Simulation summary

We ran PBEsol on FrMnAs (#129) and found that its density is 6.445 g/cm³, its mean distance to the nearest neighbour is 2.838 Å, its lattice constant a is 4.177 Å, its lattice constant c is 10.42 Å and its mean distance from the As site to its 4 nearest neighbours is 2.489 Å.
When Zr$_{3}$Pd (#223) is calculated with PBEsol, the volume is 19.8 Å³ per atom.
When ScRh$_{4}$In$_{3}$ (#166) is calculated with PBEsol, the elastic constant C33 is 306.0 GPa, the elastic constant C44 is 47.71 GPa, the Poisson's ratio (Hill average) is 0.353, the longitudinal speed of sound in a polycrystal is 4.895 km/s, the transverse speed of sound in a polycrystal is 2.336 km/s and the elastic Debye temperature is 309.5 K.
We ran PBEsol on ordered Zn$_{0.5}$Cd$_{0.5}$KF$_{3}$ (#123) (under 3 GPa pressure) and found that its calculated band gap is 2.95 eV.
We ran MACE-MPA-0 (machine-learned potential) on Al$_{2}$Ga$_{4}$SbPAs$_{4}$ (#8) and found that its bulk modulus is 67 GPa.
We ran PET-MAD-S 1.6 (machine-learned potential) on hexagonal MoP (-1% (11$\bar{2}$0) biaxial strain) and found that its volume is 14.2 Å³ per atom. In experiments on unstrained MoP (P-6m2), the volume is 14.35 Å³/atom (diffraction).
When TiCoBi (#216) is calculated with PET-OMat-S (machine-learned potential), the shear modulus (Hill average) is 58.57 GPa, the Young's modulus (Hill average) is 152.1 GPa, the elastic constant C11 is 231.8 GPa, the elastic constant C12 is 72.93 GPa, the elastic constant C44 is 47.68 GPa and the Poisson's ratio (Hill average) is 0.299.
When PoBiBr (P3m1) (+3% uniaxial strain along [11-20], other dimensions held) is calculated with HSE06+D3, the mean distance to the nearest neighbour is 3.101 Å, the shortest distance from Bi to its first shell of neighbours is 3.084 Å and the longest distance from Bi to its first shell of neighbours is 3.143 Å.
We ran r2SCAN on CsTaF$_{3}$ (#194) and found that its density is 6.601 g/cm³, its mean distance to the nearest neighbour is 2.421 Å, its lattice constant a is 6.705 Å, its lattice constant c is 4.792 Å and its mean distance from the F site to its 2 nearest neighbours is 2.252 Å.
When SmCoGe (#129) is calculated with HSE06, the calculated band gap is 0.00 eV.
We ran r2SCAN on InAlPBi (#156) (with the lattice vectors of InAlPSb) and found that its shear modulus (Hill average) is 27.25 GPa, its Young's modulus (Hill average) is 71.81 GPa, its elastic constant C11 is 107.0 GPa, its elastic constant C12 is 51.33 GPa, its elastic constant C13 is 35.96 GPa and its elastic constant C33 is 130.8 GPa.
We ran r²SCAN+D3(BJ) on PtSSe (#156) (uniaxially strained by +1% along [11$\bar{2}$0]) and found that its volume is 19.8 Å³ per atom.
When Ba$_{2}$TlSbO$_{6}$ (#148) is calculated with HSE06, the formation energy is -1.91 eV per atom.
When AuInGeSe2S2 (C2) (-1.6% uniaxial strain along [100]) is calculated with PBEsol, the calculated smallest direct gap is 0.573 eV.
We ran PET-MAD-S 1.6 (machine-learned potential) on Cd$_{5}$Pb$_{2}$Se$_{7}$ (#160) and found that its formation energy is -0.66 eV per atom.
When RbKCdO$_{2}$ (#107) (+1.5% (001) biaxial strain) is calculated with PBEsol+D3(BJ), the volume is 21.8 Å³ per atom.